Calculated properties

YAg2B2C (space group I4/mmm) was studied in DFT (PBE), where its density of states within about 0.2 eV of the Fermi energy equals 0.260 states/eV per atom.
zinc-blende GaBi (space group F$\bar{4}$3m) (uniaxial strain ε = -0.5% along [110]) was studied in rSCAN, where its density of states within about 0.2 eV of the Fermi energy equals 0.060 states/eV per atom.
In experiments on BN (F-43m) at ambient pressure, the volume is 5.91 Å³/atom (diffraction). BN (space group P$\bar{6}$m2) (at p = 1.5 GPa) was studied in DFT (LDA), where its mean atomic volume equals 8.2 Å³/atom.
A freestanding sheet of CdI$_2$ (biaxial in-plane strain ε = +3%) was studied in DFT (LDA), where its conduction band minimum below the vacuum level equals 4.10 eV.
H$_2$CoO$_2$ (space group Cm) was studied in MACE-MPA-0 (machine-learned potential), where its mean atomic volume equals 8.2 Å³/atom.
Ru$_2$CuNi (space group Pmmm) was studied in WC, where its mean atomic volume equals 12.3 Å³/atom.
TiWRu$_2$ (space group P4/mmm) ((001)-plane biaxial strain: -1.5%) was studied in DFT (PBEsol), where its calculated electronic band gap equals 0.00 eV.
Within Tersoff (force field), Ge$_7$Si (space group P3m1) ((0001)-plane biaxial strain: +1%) is found to have a strain energy E$_s$ of 2.598 meV/atom and a direction-averaged in-plane stress σ$_{ip}$ (positive for tension) of 1.827 GPa.
Within EAM (force field), AgCuAl (space group P3m1) (shear strain of +2.25% between the [1$\bar{1}$00] and [11$\bar{2}$0] directions) is found to have a strain energy E$_s$ of 1.043 meV/atom and a τ of 0.964 GPa.
When Bi2O2Se (tetragonal anti-ThCr2Si2 type, I4/mmm) at ambient pressure is measured, the electron mass is 0.17 m_e (single crystal, in the basal plane, Shubnikov-de Haas). Bi2O2Se (space group I4/mmm) (at 3 GPa) was studied in DFT (PBE), where its average electron effective mass equals 0.16 m₀.
Mn$_2$ZnTe$_3$ (space group P$\bar{3}$m1) was studied in DFT (PBEsol), where its mean atomic volume equals 21.9 Å³/atom.
LiBiF$_6$ (space group R$\bar{3}$) was studied in DFT (r2SCAN), where its average electron effective mass equals 1.23 m₀.